According to HSE06, ThCs$_{2}$F$_{6}$ [P$\bar{3}$, trigonal] has a calculated minimum direct band gap of 8.74 eV.
At the PBE level, ordered MnSe$_{0.5}$S$_{0.5}$ [R$\bar{3}$m, rhombohedral] shows a formation enthalpy of -0.44 eV/atom.
According to PBE, AuHf$_{3}$O [Pm$\bar{3}$m, cubic] has a ρ of 14.54 g/cm^3, a signed distance to the hull of all other phases (positive above) of 218 meV atom⁻¹, a cohesive energy of 6.16 eV/atom and a DOS at E$_{F}$ of 0.91 per eV per atom.
According to r2SCAN, Ni$_{2}$Mn$_{2}$GeAs [P$\bar{6}$m2, hexagonal] has a magnetization M of 0.00 μB per atom.
At the PBEsol+DMFT at 600 K, paramagnetic level, VCrO$_{3}$ [R$\bar{3}$, rhombohedral] (double counting: following, kelvin: 600) shows an E$_{g}$ (DMFT, paramagnetic) of 0.7 eV and a maximum persistent local moment μ$_{loc}$ (one Cartesian component, paramagnetic DMFT) of 2.9 Bohr magnetons.
According to HSE06, caesium selenide [Fdd2, orthorhombic] has a calculated band gap of 2.81 eV.
According to r2SCAN+rVV10, Zr$_{2}$Cs$_{3}$Cl$_{9}$ [C2/m, monoclinic] (NSP calculation) has a ρ of 3.61 g/cm^3 and a cohesive energy of 4.18 eV/atom.
At the RPBE level, NaCl-type tin(II) sulfide (compare: structure) shows a RPBE band gap of 0.00 eV. Measurements on SnS (α, herzenbergite) find a band gap of 1.1 eV (bulk).
At the r2SCAN level, AuCuI$_{2}$ [Cmme, orthorhombic] shows a formation enthalpy of -0.13 eV/atom.
At the an optimally tuned hybrid with spin-orbit coupling level, LuLaCs$_{2}$O$_{4}$ [C2/m, monoclinic] shows a calculated band gap of 4.54 eV.
At the r2SCAN level, Al$_{3}$Zn$_{4}$Nb$_{3}$ [Cmmm, orthorhombic] shows a bulk modulus K of 139 GPa.
According to r2SCAN+rVV10, PtBaSb [P$\bar{6}$m2, hexagonal] has a calculated band gap of 0.00 eV. Measurements on it find a band gap of 0 eV (a metal, no gap).
According to HSE06, LiPF6 [R-3] has a calculated minimum direct band gap of 10.80 eV.
At the HSE06 level, Ag$_{3}$KSe$_{2}$ [P$\bar{3}$m1, trigonal] shows a calculated band gap of 2.54 eV. In the lab, Ag3KSe2 (C2/m) shows a band gap of 1.0 eV (powder, UV-vis spectroscopy).
At the r2SCAN level, Fe$_{5}$Li$_{2}$S$_{8}$ [P2, monoclinic] shows a ρ of 3.03 g/cm^3, a signed distance to the hull of all other phases (positive above) of 21 meV atom⁻¹ and a cohesive energy of 4.07 eV/atom.
According to derived from the RPA on formation and cohesion (on PBEsol's orbitals), InLi$_{3}$ [Fm$\bar{3}$m, cubic] has a RPA formation energy per Li atom of -0.32 eV.